formula; space group; system; method; remark; result; measured
gallium(II) selenide; -; freestanding sheet; r2SCAN; -; average in-plane Young's modulus of the sheet 77.38 N/m; -
copper; #139; -; RPBE; doubtful: it includes the strain energy of another functional's geometry; E − E_bcc -1.12 meV per atom; -
NbW2MoSe8; Pmm2; -3.6% uniaxial strain along [001]; GFN1-xTB (tight binding); -; cell volume per atom 18.2 Å^3/atom; -
SnSi4C5; P3m1; +2% uniaxial strain along [0001], other dimensions held; PBEsol; -; "avg. NN distance r_NN 1.926 Å; minimum distance from C to its nearest neighbors 1.868 Å; d_max from C to its first coordination shell 2.063 Å"; -
ZrWS4; #10; -; optB88-vdW; -; formation energy from the elements -1.22 eV per atom; -
ordered CoNiGe0.5Si1.5; #6; -4.5% biaxial strain in the (100) plane; PBEsol; -; "D(E) averaged from about 0.2 eV below to about 0.2 eV above E_F 0.397 states/eV per atom; E_strain 40.27 meV per atom; mean biaxial stress (tension positive) -12.28 GPa"; -
MgCrO3; Pm-3m; -; PBE; -; "theoretical density 3.991 g/cm3; avg. NN distance r_NN 2.017 Å; lattice parameter along the a axis 3.726 Å; average distance from the Cr site to its 6 nearest neighbors 1.863 Å"; -
HfMoSe5; I4mm; -; PET-MAD-S 1.6 (machine-learned potential); without LO-TO splitting; highest optical phonon frequency at Γ 292 cm-1; -
TaMo2N3; #164; +1.5% biaxial strain in the (10-10) plane; PET-OMat-S (machine-learned potential); -; cell volume per atom 10.5 Å^3/atom; -
TiSiSb2O; #8; -; PBE; -; theoretical bandgap 0.00 eV; -
carbon; #166; +1% uniaxial strain along [1-100]; vdW-DF2; -; cell volume per atom 9.3 Å^3/atom; unstrained C (Fd-3m): volume 5.67 Å³/atom (313 K, diffraction)
ordered In1.5Al0.5O3; #146; +1.5% uniaxial strain along [1-100], other dimensions held; SevenNet-0 (machine-learned potential); -; "E_strain 2.282 meV per atom; applied uniaxial stress (σ > 0 for tension) 4.003 GPa"; -
In2PAs; I-42d; -; PET-MAD-S 1.6 (machine-learned potential); -; "G_VRH 26.90 GPa; VRH-averaged elastic modulus E 70.24 GPa; C11 82.93 GPa; C12 49.29 GPa; C13 48.89 GPa; C33 82.56 GPa"; -
KLaTi2O6; #38; -; SevenNet-l3i5 (machine-learned potential); -; lowest ω_opt(Γ) (< 0 if imaginary) 59.70 cm-1; -
ordered Na0.5Li0.5NbSe3; #155; at 3 GPa; PBE; -; D(E) averaged from about 0.2 eV below to about 0.2 eV above E_F 0.197 states/eV per atom; -
La3Fe5ZrO14; P321; -; PBE+U; -; net spin moment 0.22 μ_B/atom; -
tetragonal PbTiO3; P4mm; -1.5% uniaxial strain along [110]; MACE-MPA-0 (machine-learned potential); -; cell volume per atom 14.3 Å^3/atom; unstrained PbTiO3 (P4mm): volume 12.62 Å³/atom (298 K, diffraction)
ZrNiSi2; #123; -; PBEsol; -; formation energy from the elements -0.57 eV per atom; -
Li2FBr; Pmmn; -; PBE; -; theoretical minimum direct band gap 3.744 eV; -
Fe2CoNi; P4/mmm; -; LAK; -; "D(E) averaged from about 0.2 eV below to about 0.2 eV above E_F 0.885 states/eV per atom; Fermi-surface average of v_F 3.363 10⁵ m/s; spin polarisation near the Fermi level -70.80 %; maximum site-projected spin moment 3.032 μ_B"; -
Lu3ZrSe4; #221; -; PET-OMAD-S (machine-learned potential); without LO-TO splitting; highest optical phonon frequency at Γ 200 cm-1; -
ordered ZnSi0.5Ge0.5P2; #7; +3.6% biaxial strain in the (010) plane, other dimensions held; r2SCAN; -; theoretical minimum direct band gap 1.422 eV; -
ordered Zn0.25Hg0.75Se; #215; -; PET-OMat-S (machine-learned potential); -; formation energy from the elements -0.31 eV per atom; -
moissanite-6H (silicon carbide); -; +0.8% biaxial strain in the (0001) plane; PBE; -; "harmonic mean of the directional hole effective masses 0.607 m₀; E_strain 1.930 meV per atom; mean biaxial stress (tension positive) 4.472 GPa"; unstrained SiC (6H, P63mc): hole mass 1 m_e (single overall value)